DFT results

MgGeAs2 (I-42d)
functional: r2SCAN
net spin moment: 0.00 Bohr magnetons per atom

ZrGa2Al (I4/mmm), (110)-oriented surface
functional: r2SCAN
workfunction: 4.07 eV

CaIrPdSi2 (I-4m2)
functional: r2SCAN
net spin moment: 0.00 Bohr magnetons per atom

FeCu2Al7 (P4/mnc)
functional: r2SCAN
net spin moment: 0.00 Bohr magnetons per atom

SmLu2Pd2 (R-3)
functional: r2SCAN
volume per atom: 23.5 Å^3/atom

Cs3Bi2Cl9 (R3m)
functional: HSE06
calculated band gap: 4.06 eV
expt.: Cs3Bi2Cl9 (Pnma): optical gap = 3.28 eV (spectroscopic ellipsometry)

ThOsSi3 (I4mm), (100)-oriented surface
functional: r2SCAN
workfunction: 4.18 eV

Zn2ScO2N (P-3m1)
functional: r2SCAN with spin-orbit coupling
valence-band-edge spin splitting calculated with r²SCAN: 0.000 meV
Rashba parameter at the VBM (r2SCAN): 0.00 eV Å
CB-edge spin splitting Δ_c from r2SCAN: 0.000 meV
Rashba parameter at the conduction band minimum (r2SCAN): 0.00 eV Å
valley splitting at the valence band maximum (r2SCAN): 0.000 meV